Relaxed structures from a DFT study of interstitial Cr in BeO (P63mc)

They can include metastable forms and reference structures, such as a clean host or a free molecule. Learned potentials proposed many of the starting structures, and made any amorphous part.

A periodic cell (Be52CrO52, charge +4, net moment 2 μB), relaxed in r2SCAN with forces of up to 0.42 eV/Å left:
105
Lattice="6.7271 6.991 0 -2.6908 9.3213 0 4.0363 2.3303 8.741" pbc="T T T"
Be 1.368 3.939 0.022
Be -0.005 6.208 0.015
Be 2.673 6.232 0.014
Be 1.351 8.552 0.02
Be 2.681 10.871 0.025
Be 5.346 10.925 0.019
Be 4.017 13.139 0.042
Be 1.336 13.191 0.02
Be 3.975 8.582 0.057
Be 0.053 10.894 0.065
Cr 6.72 6.828 0.744
O 6.724 8.508 1.645
O 1.34 3.89 1.668
O 4.032 3.897 1.673
O -0.013 6.227 1.658
O 2.696 6.223 1.657
O 1.323 8.551 1.671
O 4.022 8.562 1.683
O 0.002 10.882 1.705
O 2.677 10.875 1.687
O 5.378 10.879 1.668
O 4.022 13.197 1.687
O 5.412 6.251 1.788
O -1.396 8.582 1.802
Be 2.688 3.137 2.211
Be 3.953 5.408 2.22
Be 1.34 5.453 2.203
Be 0.062 7.72 2.223
Be 2.668 7.766 2.208
Be 1.358 10.092 2.217
Be 4.024 10.127 2.214
Be 6.725 10.208 2.229
Be 2.663 12.41 2.211
Be 5.394 12.421 2.215
Be 5.255 7.87 2.352
Be -1.243 10.196 2.366
Be 4.019 14.563 2.414
O 1.336 5.446 3.844
O 4.033 5.453 3.846
O -0.015 7.768 3.845
O 2.678 7.773 3.841
O 6.726 10.103 3.834
O 2.689 3.115 3.876
O 5.368 7.79 3.892
O 8.075 7.793 3.925
O 1.337 10.112 3.921
O 4.028 10.107 3.872
O 2.687 12.427 3.881
O 5.375 12.434 3.854
O 4.026 14.743 3.928
Be 4.034 3.915 4.35
Be 2.709 10.882 4.319
Be 1.332 3.913 4.372
Be 2.668 6.226 4.381
Be 5.361 6.227 4.425
Be 1.335 8.507 4.362
Be 3.999 8.546 4.401
Be 6.697 8.582 4.413
Be -0.008 10.909 4.373
Be 5.391 10.89 4.375
Be 4.05 13.172 4.428
Be 6.722 13.199 4.396
Be 5.39 15.516 4.418
O 4.035 3.928 6.027
O 2.673 6.229 6.028
O 5.383 6.224 6.047
O 1.325 8.52 6.017
O 4.021 8.524 6.025
O 6.686 8.564 6.03
O 5.418 10.883 6.016
O 8.077 10.891 6.036
O 6.716 13.204 6.046
O 5.362 15.505 6.037
O 4.028 13.191 6.063
O 9.396 8.555 6.154
O 2.702 10.876 6.156
Be 1.34 10.021 6.305
Be 2.69 3.223 6.44
Be 2.676 12.523 6.444
Be 4.022 5.523 6.529
Be 7.887 7.673 6.497
Be 4.208 10.01 6.488
Be 2.677 7.758 6.571
Be 5.359 7.763 6.584
Be 6.745 10.115 6.578
Be 5.396 12.425 6.584
Be 8.06 12.453 6.573
Be 4.018 14.743 6.59
Be 6.707 14.73 6.582
Be 9.286 8.477 7.828
Be 2.809 10.8 7.828
O 8.01 7.734 8.147
O 4.093 10.073 8.146
O 6.706 5.414 8.242
O 4.026 5.548 8.187
O 2.665 7.797 8.224
O 5.379 7.787 8.226
O 6.749 10.11 8.228
O 9.482 10.072 8.235
O 2.614 12.393 8.243
O 5.363 12.425 8.238
O 8.075 12.426 8.235
O 6.718 14.76 8.234
O 8.062 17.087 8.183
Be 4.031 4.136 8.618

A periodic cell (Be52CrO52, charge +2, net moment 2 μB), relaxed in r2SCAN with forces of up to 0.14 eV/Å left:
105
Lattice="6.7271 6.991 0 -2.6908 9.3213 0 4.0363 2.3303 8.741" pbc="T T T"
Be 1.349 3.895 0.002
Be 2.672 6.222 0.002
Be 2.705 10.863 0.002
Be 5.383 10.872 0
Be -1.212 10.174 1.299
Be 4.02 14.647 1.381
O -1.28 8.538 1.501
O 1.347 3.876 1.649
O -0.006 6.219 1.647
O 5.342 6.24 1.574
O 6.725 8.522 1.594
O 1.326 8.552 1.643
O 3.958 8.593 1.614
O 0.075 10.922 1.566
O 4.04 13.142 1.58
O 4.044 3.903 1.65
O 2.685 6.225 1.655
O 2.688 10.885 1.651
O 5.391 10.862 1.653
Be 5.168 7.842 2.092
Be 2.698 3.122 2.187
Be 1.341 5.437 2.183
Be 3.998 5.42 2.198
Be 0.028 7.755 2.195
Be 2.639 7.774 2.185
Be 1.359 10.1 2.189
Be 4.016 10.14 2.189
Be 6.741 10.122 2.202
Be 2.68 12.427 2.187
Be 5.393 12.422 2.189
Cr 6.83 6.908 2.811
O 2.697 3.1 3.832
O 1.341 5.436 3.825
O 4.031 5.437 3.839
O 0 7.77 3.837
O 2.682 7.773 3.829
O 5.364 7.767 3.833
O 1.347 10.104 3.837
O 4.031 10.101 3.835
O 6.73 10.093 3.833
O 2.697 12.437 3.837
O 5.376 12.435 3.826
O 8.079 7.753 4.043
O 4.038 14.784 4.047
Be 1.352 3.89 4.362
Be 4.035 3.877 4.366
Be 2.672 6.216 4.364
Be 1.344 8.551 4.37
Be 4 8.563 4.378
Be 0.008 10.873 4.375
Be 2.688 10.884 4.362
Be 5.38 10.883 4.36
Be 4.041 13.203 4.377
Be 6.728 13.199 4.363
Be 5.305 6.157 4.498
Be 6.762 8.615 4.473
Be 5.47 15.507 4.533
O 4.042 3.889 6.034
O 2.686 6.215 6.007
O 1.349 8.548 6.033
O 4.035 8.546 6.005
O 5.386 10.877 5.999
O 8.068 10.879 6.009
O 6.731 13.204 6.006
O 5.357 6.228 6.078
O 6.707 8.559 6.069
O 9.435 8.554 6.058
O 2.685 10.882 6.055
O 4.036 13.196 6.053
O 5.407 15.527 6.111
Be 2.676 3.122 6.516
Be 2.702 7.759 6.533
Be 1.336 10.088 6.515
Be 4.064 10.09 6.515
Be 2.697 12.446 6.507
Be 5.401 12.419 6.529
Be 8.071 12.435 6.535
Be 4.014 5.451 6.56
Be 5.368 7.782 6.584
Be 8.067 7.774 6.557
Be 6.721 10.114 6.561
Be 6.736 14.735 6.569
Be 4.037 14.769 6.558
O 4.03 5.446 8.203
O 6.737 5.47 8.196
O 2.71 7.751 8.183
O 5.377 7.768 8.222
O 8.055 7.78 8.203
O 4.068 10.077 8.159
O 6.72 10.104 8.203
O 9.391 10.123 8.179
O 5.415 12.418 8.178
O 8.078 12.441 8.192
O 6.719 14.735 8.201
O 2.707 12.45 8.294
O 8.062 17.072 8.292
Be 3.953 3.937 8.639
Be 9.328 8.594 8.631
Be 2.766 10.824 8.557
Be 4.187 13.294 8.644
Be 4.048 8.529 8.739
Be 5.393 10.873 8.73
Be 8.022 10.911 8.696
Be 8.075 15.391 8.663
Be 5.388 15.556 8.737

A periodic cell (Be52CrO52, charge +2, net moment 4 μB), relaxed in r2SCAN with forces of up to 0.27 eV/Å left:
105
Lattice="6.7271 6.991 0 -2.6908 9.3213 0 4.0363 2.3303 8.741" pbc="T T T"
Be 1.348 3.892 0.006
Be 2.672 6.222 0.007
Be 2.702 10.853 0.007
Be 5.384 10.866 0.002
Be -1.217 10.136 1.234
Be 4.034 14.634 1.266
O -1.268 8.475 1.396
O 4.044 3.9 1.65
O 0.003 6.206 1.64
O 5.39 6.237 1.588
O 1.325 8.546 1.637
O 6.736 8.507 1.605
O 3.963 8.589 1.618
O 0.058 10.901 1.563
O 4.042 13.139 1.567
O 1.348 3.87 1.652
O 2.696 6.221 1.657
O 2.682 10.884 1.653
O 5.39 10.856 1.654
Be 5.181 7.857 2.133
Be 2.695 3.113 2.187
Be 1.348 5.43 2.183
Be 4.02 5.423 2.199
Be 0.025 7.74 2.17
Be 2.641 7.771 2.186
Be 1.35 10.095 2.188
Be 4.012 10.138 2.193
Be 6.744 10.115 2.205
Be 2.681 12.432 2.187
Be 5.396 12.42 2.183
Cr 6.95 6.903 2.854
O 2.696 3.107 3.833
O 1.341 5.437 3.824
O 4.034 5.446 3.839
O -0.018 7.782 3.831
O 2.664 7.779 3.828
O 5.313 7.8 3.838
O 1.335 10.112 3.84
O 4.017 10.115 3.837
O 6.724 10.098 3.837
O 2.697 12.447 3.838
O 5.373 12.441 3.821
O 8.075 7.777 4.129
O 4.055 14.794 4.074
Be 1.348 3.892 4.365
Be 4.036 3.89 4.363
Be 2.67 6.221 4.362
Be 1.335 8.555 4.362
Be 3.982 8.571 4.377
Be 0.009 10.895 4.399
Be 2.681 10.894 4.362
Be 5.373 10.891 4.355
Be 4.043 13.212 4.38
Be 6.727 13.2 4.356
Be 5.306 6.195 4.486
Be 6.717 8.635 4.506
Be 5.481 15.496 4.598
O 4.041 3.897 6.032
O 2.684 6.216 6.007
O 1.339 8.547 6.028
O 4.024 8.546 6.005
O 5.387 10.884 5.992
O 8.068 10.88 6.012
O 6.729 13.208 6.001
O 5.354 6.235 6.078
O 6.692 8.569 6.091
O 9.438 8.564 6.075
O 2.681 10.884 6.059
O 4.035 13.199 6.056
O 5.412 15.526 6.148
Be 2.679 3.13 6.523
Be 2.697 7.76 6.525
Be 1.33 10.085 6.514
Be 4.07 10.086 6.498
Be 5.399 12.422 6.525
Be 8.07 12.435 6.534
Be 2.694 12.452 6.504
Be 4.015 5.456 6.559
Be 5.358 7.783 6.592
Be 8.063 7.784 6.568
Be 6.718 10.123 6.568
Be 6.739 14.728 6.584
Be 4.028 14.772 6.564
O 4.09 10.063 8.128
O 4.03 5.443 8.208
O 6.734 5.467 8.203
O 2.712 7.743 8.176
O 5.378 7.764 8.227
O 8.056 7.785 8.215
O 6.724 10.105 8.207
O 9.389 10.128 8.184
O 5.414 12.415 8.175
O 8.077 12.44 8.194
O 6.716 14.722 8.209
O 2.705 12.451 8.275
O 8.053 17.056 8.273
Be 2.782 10.805 8.503
Be 3.947 3.937 8.644
Be 9.321 8.607 8.638
Be 4.194 13.294 8.641
Be 4.051 8.524 8.731
Be 5.395 10.869 8.724
Be 8.024 10.911 8.706
Be 8.076 15.361 8.652
Be 5.385 15.556 8.739

A periodic cell (Be52CrO52), relaxed in r2SCAN:
105
Lattice="6.7271 6.991 0 -2.6908 9.3213 0 4.0363 2.3303 8.741" pbc="T T T"
Be 1.365 3.918 0
Be 0.019 6.182 0
Be 2.651 6.214 -0.001
Be 1.402 8.54 0.006
Be 4.03 8.563 0.022
Be 0.02 10.871 0.025
Be 2.691 10.877 0.012
Be 5.359 10.927 0.006
Be 1.312 13.16 0.005
Be 4.022 13.194 0.022
Cr 6.727 6.989 0.764
O 1.363 3.919 1.649
O 5.166 6.091 1.602
O 0.021 6.186 1.648
O 2.651 6.212 1.649
O -1.123 8.436 1.604
O 6.725 8.79 1.601
O 3.997 3.837 1.654
O 1.408 8.537 1.652
O 4.053 8.556 1.661
O 0.001 10.859 1.665
O 2.691 10.878 1.659
O 5.36 10.934 1.652
O 4.019 13.218 1.663
Be 2.668 3.079 2.193
Be 1.344 5.438 2.194
Be 3.947 5.38 2.204
Be 0.096 7.722 2.204
Be 2.727 7.764 2.188
Be 5.413 7.765 2.221
Be -1.356 10.062 2.227
Be 1.352 10.09 2.191
Be 4.043 10.11 2.188
Be 6.723 10.202 2.202
Be 2.678 12.431 2.19
Be 5.368 12.465 2.19
Be 4.013 14.788 2.224
O 1.343 5.438 3.845
O 0.024 7.756 3.85
O 2.7 7.765 3.838
O 5.382 7.771 3.841
O 1.349 10.094 3.846
O 4.04 10.106 3.841
O 6.727 10.126 3.846
O 2.683 12.428 3.847
O 5.38 12.443 3.842
O 4.033 14.754 3.845
O 2.683 3.099 3.85
O 4.013 5.422 3.853
O 8.076 7.764 3.852
Be 1.346 3.89 4.381
Be 4.028 3.876 4.381
Be 2.681 6.218 4.375
Be 5.377 6.213 4.357
Be 1.354 8.542 4.377
Be 4.036 8.546 4.361
Be 6.725 8.557 4.355
Be 0.003 10.871 4.377
Be 2.691 10.875 4.372
Be 5.384 10.89 4.37
Be 4.032 13.202 4.373
Be 6.729 13.204 4.383
Be 5.388 15.522 4.361
O 4.036 3.887 6.039
O 2.679 6.227 6.016
O 5.387 6.219 6.002
O 1.343 8.545 6.024
O 4.035 8.539 6.005
O 9.412 8.542 6.035
O 6.72 8.554 6.001
O 2.695 10.871 6.034
O 5.393 10.882 6.013
O 8.077 10.883 6.027
O 4.037 13.2 6.023
O 6.727 13.204 6.031
O 5.378 15.52 6.007
Be 4.033 5.471 6.514
Be 8.043 7.748 6.51
Be 5.382 7.769 6.536
Be 4.066 10.085 6.514
Be 4.031 14.749 6.548
Be 2.684 3.111 6.56
Be 2.686 7.778 6.554
Be 1.343 10.091 6.558
Be 6.737 10.102 6.55
Be 2.698 12.429 6.558
Be 5.385 12.429 6.561
Be 8.072 12.435 6.563
Be 6.724 14.757 6.558
O 4.031 5.555 8.148
O 7.97 7.703 8.146
O 4.142 10.044 8.148
O 6.711 5.419 8.203
O 2.684 7.791 8.205
O 5.381 7.767 8.186
O 6.749 10.093 8.203
O 9.373 10.124 8.204
O 2.743 12.446 8.205
O 5.396 12.42 8.214
O 8.074 12.446 8.215
O 6.711 14.752 8.213
O 8.064 17.037 8.202
Be 4.036 4.132 8.7
Be 9.203 8.423 8.69
Be 2.912 10.762 8.696

A periodic cell (Be52CrO52, net moment 2 μB), relaxed in r2SCAN with forces of up to 0.14 eV/Å left:
105
Lattice="6.7271 6.991 0 -2.6908 9.3213 0 4.0363 2.3303 8.741" pbc="T T T"
Be 3.927 8.555 0.007
Be 0.034 10.822 0.021
Be 2.694 10.886 0.007
Be 5.328 10.986 0.015
Be 1.331 13.181 0.005
Be 4.022 13.225 0.005
Cr 6.924 7.296 0.973
O 6.143 8.929 1.522
O 1.336 3.842 1.645
O 0.05 6.151 1.645
O 2.678 6.189 1.648
O -1.169 8.318 1.602
O 1.347 8.521 1.648
O 4.023 3.891 1.655
O 5.325 6.263 1.658
O 3.85 8.568 1.651
O 0.092 10.852 1.684
O 2.687 10.906 1.654
O 5.293 11.043 1.652
O 3.999 13.25 1.655
Be 2.689 3.075 2.194
Be 1.361 5.386 2.181
Be 4.022 5.436 2.192
Be 0.091 7.669 2.196
Be 2.633 7.741 2.197
Be 5.181 7.913 2.249
Be 1.404 10.081 2.196
Be 4.013 10.144 2.173
Be 6.64 10.21 2.183
Be 2.679 12.447 2.191
Be 5.36 12.504 2.195
Be 4.079 14.751 2.231
Be -1.074 9.946 2.347
O 1.356 5.417 3.83
O 4.042 5.43 3.841
O 2.688 7.749 3.843
O 5.365 7.781 3.841
O 1.378 10.081 3.848
O 4.047 10.099 3.827
O 6.731 10.102 3.818
O 2.699 12.43 3.845
O 5.388 12.446 3.844
O 4.056 14.764 3.848
O 2.706 3.096 3.851
O 0.031 7.738 3.85
O 8.149 7.735 3.918
Be 6.748 8.535 4.328
Be 1.349 3.873 4.359
Be 4.05 3.879 4.385
Be 2.689 6.202 4.368
Be 5.392 6.219 4.358
Be 1.357 8.53 4.383
Be 4.025 8.545 4.377
Be 0.048 10.872 4.404
Be 2.711 10.872 4.372
Be 5.389 10.881 4.359
Be 4.044 13.202 4.386
Be 6.743 13.188 4.382
Be 5.411 15.501 4.408
O 4.053 3.878 6.05
O 2.685 6.215 6.005
O 5.401 6.206 6.002
O 1.347 8.537 6.02
O 4.045 8.521 6.004
O 6.738 8.535 5.998
O 9.435 8.542 6.037
O 2.713 10.849 6.01
O 5.397 10.87 5.998
O 8.067 10.879 5.996
O 4.054 13.195 6.021
O 6.738 13.198 6.026
O 5.39 15.512 6.04
Be 2.676 3.113 6.522
Be 4.044 5.462 6.514
Be 2.692 7.77 6.545
Be 5.4 7.751 6.539
Be 8.071 7.752 6.534
Be 1.362 10.088 6.541
Be 4.077 10.067 6.511
Be 6.732 10.086 6.532
Be 8.076 12.426 6.55
Be 2.726 12.4 6.589
Be 5.397 12.417 6.561
Be 4.04 14.732 6.564
Be 6.736 14.747 6.566
O 3.997 5.574 8.136
O 4.145 9.992 8.142
O 9.278 10.124 8.142
O 6.722 5.395 8.215
O 5.409 7.728 8.191
O 8.053 7.739 8.189
O 2.678 7.814 8.192
O 6.708 10.071 8.182
O 2.899 12.265 8.18
O 5.439 12.406 8.209
O 8.074 12.447 8.21
O 6.726 14.761 8.213
O 8.083 17.075 8.18
Be 2.874 10.721 8.619
Be 3.587 4.235 8.714
Be 5.39 6.187 8.737
Be 4.079 8.489 8.733
Be 6.715 8.525 8.734
Be 9.343 8.525 8.666
Be 5.404 10.853 8.732

A periodic cell (Be52CrO52, net moment 4 μB), relaxed in r2SCAN with forces of up to 0.15 eV/Å left:
105
Lattice="6.7271 6.991 0 -2.6908 9.3213 0 4.0363 2.3303 8.741" pbc="T T T"
Be 3.873 8.521 0.019
Be 2.712 10.879 0.014
Be 5.318 11.034 0.022
Be 1.334 13.185 0.003
Be 4.009 13.235 0.011
Cr 0.55 0.723 0.915
O 6.056 8.944 1.521
O 1.329 3.84 1.646
O 0.03 6.173 1.644
O 2.67 6.177 1.647
O 5.343 6.238 1.637
O -1.256 8.377 1.615
O 1.316 8.517 1.645
O 5.296 11.062 1.65
O 4.024 3.883 1.653
O 3.825 8.529 1.652
O 0.145 10.856 1.692
O 2.711 10.892 1.655
O 3.994 13.256 1.656
Be 2.697 3.08 2.194
Be 1.346 5.391 2.179
Be 4.02 5.423 2.182
Be 0.039 7.694 2.189
Be 2.608 7.723 2.199
Be 5.207 7.817 2.218
Be 1.432 10.07 2.195
Be 4.032 10.116 2.168
Be 6.634 10.204 2.194
Be 2.684 12.44 2.189
Be 5.35 12.515 2.199
Be 4.039 14.784 2.199
Be -1.009 10.043 2.5
O 1.349 5.411 3.826
O 4.042 5.424 3.837
O 0.018 7.739 3.849
O 2.68 7.741 3.843
O 5.371 7.761 3.832
O 1.384 10.074 3.849
O 4.056 10.084 3.817
O 6.728 10.094 3.824
O 2.7 12.424 3.841
O 5.387 12.442 3.842
O 4.053 14.771 3.838
O 2.708 3.09 3.857
O 8.18 7.73 4.011
Be 6.747 8.525 4.333
Be 1.346 3.867 4.361
Be 4.052 3.876 4.384
Be 2.686 6.195 4.362
Be 5.392 6.21 4.36
Be 1.354 8.523 4.383
Be 4.032 8.531 4.364
Be 0.077 10.88 4.45
Be 2.721 10.858 4.36
Be 5.386 10.874 4.358
Be 4.047 13.208 4.37
Be 6.741 13.184 4.378
Be 5.406 15.485 4.432
O 2.681 6.21 5.997
O 5.399 6.197 6.004
O 1.341 8.534 6.02
O 4.046 8.511 5.998
O 6.734 8.527 6.007
O 2.712 10.828 5.987
O 5.391 10.864 5.998
O 8.062 10.871 5.997
O 4.067 13.198 5.997
O 6.744 13.194 6.024
O 4.054 3.873 6.052
O 9.446 8.544 6.059
O 5.39 15.502 6.057
Be 2.674 3.105 6.531
Be 4.04 5.459 6.511
Be 5.398 7.742 6.543
Be 2.689 7.768 6.535
Be 1.363 10.086 6.546
Be 4.07 10.057 6.512
Be 6.723 10.074 6.531
Be 2.747 12.382 6.545
Be 8.078 12.418 6.542
Be 8.076 7.75 6.553
Be 5.403 12.411 6.55
Be 4.039 14.726 6.562
Be 6.736 14.741 6.572
O 3.96 5.599 8.131
O 9.241 10.109 8.143
O 3.012 12.199 8.083
O 6.722 5.383 8.212
O 5.403 7.712 8.195
O 8.066 7.742 8.203
O 2.664 7.833 8.185
O 4.124 9.974 8.151
O 6.68 10.053 8.18
O 5.478 12.399 8.203
O 8.094 12.428 8.217
O 6.73 14.753 8.218
O 8.077 17.089 8.186
Be 2.823 10.679 8.615
Be 5.377 6.165 8.739
Be 4.077 8.484 8.733
Be 6.714 8.505 8.733
Be 9.388 8.551 8.718
Be 5.381 10.842 8.727
Be 10.081 11.314 8.691
Be 4.123 13.145 8.724

A periodic cell (Be52CrO52, charge -2, net moment 2 μB), relaxed in r2SCAN with forces of up to 0.31 eV/Å left:
105
Lattice="6.7271 6.991 0 -2.6908 9.3213 0 4.0363 2.3303 8.741" pbc="T T T"
Be 0.034 6.206 0.03
Be 1.401 8.529 0.039
Be 0.015 10.884 0.023
Be 2.718 10.851 0.02
Be 5.389 10.868 0.018
Be 4.039 13.191 0.047
Be 4.1 8.424 0.099
Be 2.88 6.243 0.176
O 4.498 6.486 0.898
Cr 6.315 6.397 1.435
O 4.025 3.869 1.596
O 6.765 8.6 1.626
O -1.106 8.703 1.556
O 1.343 3.911 1.666
O -0.066 6.223 1.679
O 2.468 6.287 1.747
O 1.379 8.576 1.677
O 4.03 8.644 1.748
O 5.411 10.848 1.681
O 0.032 10.939 1.679
O 2.673 10.86 1.672
O 4.061 12.964 1.686
Be 4.344 5.458 2.084
Be 2.7 3.172 2.177
Be 1.297 5.465 2.224
Be 0.022 7.786 2.178
Be 2.687 7.769 2.241
Be -1.283 10.145 2.211
Be 1.346 10.102 2.193
Be 4.028 10.14 2.231
Be 6.761 10.12 2.185
Be 2.635 12.383 2.172
Be 5.412 12.368 2.227
Be 5.363 7.968 2.397
Be 3.781 14.236 2.577
Be 5.475 6.293 3.679
O 2.703 3.137 3.842
O 4.015 5.48 3.837
O 0.022 7.762 3.834
O 6.753 10.119 3.841
O 1.329 5.45 3.88
O 2.693 7.807 3.897
O 8.079 7.772 3.859
O 1.343 10.107 3.854
O 4.026 10.147 3.892
O 2.686 12.423 3.854
O 5.404 12.396 3.891
O 5.359 7.938 3.986
O 4.097 14.605 4.059
Be 4.066 3.967 4.35
Be 1.353 3.915 4.37
Be 2.718 6.232 4.366
Be 1.345 8.548 4.388
Be 6.735 8.585 4.413
Be 0.012 10.9 4.364
Be 2.681 10.888 4.396
Be 5.406 10.863 4.409
Be 6.737 13.203 4.404
Be 5.387 15.485 4.359
Be 4.013 8.586 4.467
Be 4.057 13.117 4.514
O 4.081 3.924 5.982
O 2.696 6.231 6.044
O 1.346 8.55 6.039
O 6.74 8.58 6.014
O 9.435 8.559 6.008
O 2.696 10.877 6.045
O 8.074 10.899 5.999
O 5.413 15.478 5.97
O 4.022 8.565 6.089
O 5.409 10.865 6.053
O 4.058 13.143 6.103
O 6.739 13.199 6.054
O 5.412 6.244 6.174
Be 8.026 7.699 6.417
Be 2.722 3.19 6.458
Be 4.094 5.495 6.542
Be 1.363 10.094 6.547
Be 4.015 14.766 6.543
Be 2.699 7.768 6.593
Be 5.411 7.753 6.609
Be 4.064 10.094 6.583
Be 6.763 10.092 6.593
Be 2.689 12.441 6.569
Be 5.408 12.409 6.609
Be 8.099 12.431 6.595
Be 6.734 14.75 6.569
O 7.99 7.586 7.938
O 9.463 10.209 8.024
O 6.734 5.394 8.221
O 4.042 5.465 8.222
O 2.696 7.776 8.233
O 4.087 10.097 8.206
O 6.769 10.107 8.225
O 5.402 12.414 8.242
O 8.089 12.432 8.238
O 2.703 12.452 8.19
O 6.75 14.734 8.212
O 8.074 17.098 8.204
O 5.396 7.791 8.258
Be 9.217 8.567 8.306
Be 4.041 3.922 8.695
Be 5.401 6.248 8.727
Be 2.812 10.919 8.713
Be 5.376 15.5 8.687

A periodic cell (Be52CrO52, charge -2, net moment 4 μB), relaxed in r2SCAN with forces of up to 0.31 eV/Å left:
105
Lattice="6.7271 6.991 0 -2.6908 9.3213 0 4.0363 2.3303 8.741" pbc="T T T"
Be -0.026 1.716 0.017
Be -0.005 6.133 0.021
Be 2.665 6.244 -0.001
Be 1.253 8.591 0.04
Be 4 8.566 0
Be 2.636 10.881 0.009
Be 5.302 10.934 0.024
Be -0.11 10.362 0.169
Be -0.759 8.53 0.565
O 1.347 3.874 1.654
O 4.059 3.911 1.671
O 0.012 6.153 1.695
O 2.694 6.205 1.664
O 5.41 6.22 1.652
O 4.045 8.535 1.66
O 6.727 8.568 1.664
O 0.041 10.92 1.744
O 2.68 10.855 1.676
O 5.357 10.875 1.676
O 4.012 13.178 1.667
O 1.387 8.488 1.756
O -1.292 8.359 1.99
Be -1.311 10.046 2.112
Be 2.702 3.12 2.163
Be 1.36 5.401 2.192
Be 4.052 5.452 2.175
Be 2.724 7.745 2.209
Be 5.407 7.769 2.178
Be 1.334 10.074 2.22
Be 4.027 10.084 2.197
Be 6.732 10.103 2.195
Be 2.672 12.407 2.203
Be 5.366 12.414 2.205
Be 4.02 14.712 2.232
Be 0.079 7.658 2.355
O 2.677 3.126 3.83
O 1.345 5.419 3.85
O 4.03 5.462 3.815
O 5.39 7.762 3.834
O 8.053 7.768 3.842
O 1.316 10.058 3.846
O 4.041 10.068 3.828
O 6.719 10.1 3.848
O 5.367 12.412 3.847
O 0.029 7.7 3.933
O 2.711 7.747 3.853
O 2.67 12.4 3.872
O 3.992 14.743 3.874
Be 4.006 3.91 4.34
Be -0.028 10.88 4.333
Be 1.338 3.875 4.388
Be 2.682 6.207 4.382
Be 5.37 6.215 4.389
Be 1.354 8.501 4.389
Be 4.046 8.52 4.386
Be 6.729 8.539 4.375
Be 2.671 10.811 4.403
Be 5.358 10.857 4.385
Be 4.027 13.204 4.379
Be 6.719 13.159 4.422
Be 5.375 15.535 4.367
O 3.938 4.053 5.936
O 2.658 10.533 5.936
O 2.63 6.239 6.02
O 5.363 6.23 6.024
O 1.292 8.431 5.994
O 4.051 8.46 6.021
O 6.706 8.557 6.031
O 9.379 8.573 5.96
O 5.337 10.855 6.023
O 8.039 10.879 6.029
O 6.693 13.163 6.037
O 4.087 13.296 5.97
O 5.404 15.58 6.009
Be 1.212 9.955 6.443
Be 2.716 3.131 6.548
Be 2.66 12.988 6.548
Be 3.967 5.546 6.584
Be 2.657 7.769 6.567
Be 5.386 7.756 6.589
Be 8.064 7.807 6.572
Be 4.021 10.001 6.558
Be 6.698 10.11 6.586
Be 5.327 12.422 6.579
Be 8.035 12.424 6.579
Be 6.683 14.717 6.573
Be 4.078 14.851 6.623
Cr 2.284 11.402 7.759
O 7.786 16.903 8.046
O 5.4 3.923 8.055
O 3.907 5.619 8.218
O 6.8 5.737 8.159
O 2.631 7.794 8.219
O 5.371 7.775 8.225
O 8.051 7.88 8.216
O 4.125 9.907 8.215
O 6.708 10.129 8.227
O 9.382 10.181 8.197
O 5.416 12.442 8.179
O 8.033 12.449 8.225
O 6.687 14.719 8.219
Be 5.418 6.214 8.713
Be 9.423 8.574 8.725
Be 8.008 15.527 8.728
Be 5.389 15.608 8.735

A periodic cell (Be52CrO52, charge -4, net moment 2 μB), relaxed in r2SCAN with forces of up to 0.38 eV/Å left:
105
Lattice="6.7271 6.991 0 -2.6908 9.3213 0 4.0363 2.3303 8.741" pbc="T T T"
Be 2.725 6.234 0.026
Be 4.058 8.568 0.013
Be 2.672 10.889 0.029
Be 5.424 10.877 0.004
Be 1.321 8.55 0.071
Be 0.021 1.028 0.245
Be 5.637 6.208 0.163
Be -1.549 8.537 0.17
O 4.068 12.456 1.135
O 4.024 3.947 1.625
O 0.013 6.13 1.606
O 1.509 8.591 1.622
O 1.362 3.915 1.677
O 2.613 6.224 1.667
O 4.965 6.522 1.692
O 4.026 8.678 1.655
O -0.844 8.901 1.7
O 2.61 10.848 1.686
O 5.47 10.771 1.689
O 0.065 11.047 1.66
Be 4.165 13.744 1.712
O 6.774 8.597 1.762
Be 2.669 12.454 2.142
Cr 4.068 15.449 2.111
Be 2.728 3.199 2.18
Be 1.331 5.465 2.178
Be 4.009 5.479 2.212
Be 2.695 7.8 2.152
Be 1.325 10.056 2.158
Be 6.778 10.107 2.212
Be 4.009 10.163 2.174
Be 5.428 12.324 2.163
Be -0.571 7.515 2.282
Be 5.288 7.93 2.253
Be -1.19 10.271 2.26
Be 4.045 13.469 3.671
O 1.338 5.46 3.846
O 2.702 7.782 3.825
O 1.323 10.105 3.841
O 4.026 10.141 3.839
O 2.653 12.441 3.821
O 5.412 12.378 3.848
O 2.705 3.172 3.853
O 4.027 5.471 3.879
O -0.067 7.734 3.876
O 5.359 7.867 3.902
O 8.103 7.863 3.906
O 6.748 10.131 3.889
O 4.009 14.96 4.193
Be 1.307 8.523 4.282
Be 1.354 3.92 4.396
Be 4.075 3.926 4.401
Be 2.682 6.228 4.366
Be 4.014 8.608 4.381
Be 6.737 8.594 4.418
Be 0.023 10.939 4.387
Be 2.698 10.933 4.358
Be 5.367 10.903 4.411
Be 6.686 13.188 4.395
Be 5.342 6.29 4.473
Be 5.381 15.609 4.468
O 1.342 8.501 5.913
O 4.05 3.919 6.037
O 2.675 6.21 5.994
O 4.038 8.591 5.999
O 9.426 8.605 5.996
O 2.704 10.905 5.981
O 8.077 10.903 6.036
O 6.716 13.189 6.018
O 5.325 6.286 6.1
O 6.734 8.579 6.054
O 5.379 10.884 6.051
O 5.415 15.613 6.077
O 4.046 13.234 6.174
Be 1.354 10.089 6.423
Be 2.717 7.766 6.472
Be 4.025 14.765 6.536
Be 6.695 14.753 6.5
Be 2.723 3.142 6.594
Be 4.033 5.458 6.64
Be 5.38 7.809 6.598
Be 8.11 7.816 6.621
Be 4.013 10.135 6.603
Be 6.728 10.127 6.595
Be 2.732 12.475 6.583
Be 5.334 12.46 6.586
Be 8.066 12.451 6.572
O 8.054 16.928 7.926
O 2.778 7.745 8.043
O 6.635 14.715 8.081
O 4.044 5.528 8.21
O 6.712 5.486 8.22
O 5.411 7.81 8.213
O 8.073 7.785 8.219
O 4.046 10.087 8.21
O 6.753 10.116 8.213
O 9.401 10.135 8.188
O 2.723 12.44 8.201
O 5.383 12.429 8.235
O 8.072 12.462 8.208
Be 8.077 15.42 8.443
Be 5.361 6.224 8.735
Be 4.04 8.566 8.705
Be 4.027 13.236 8.729
Be 5.374 15.579 8.702
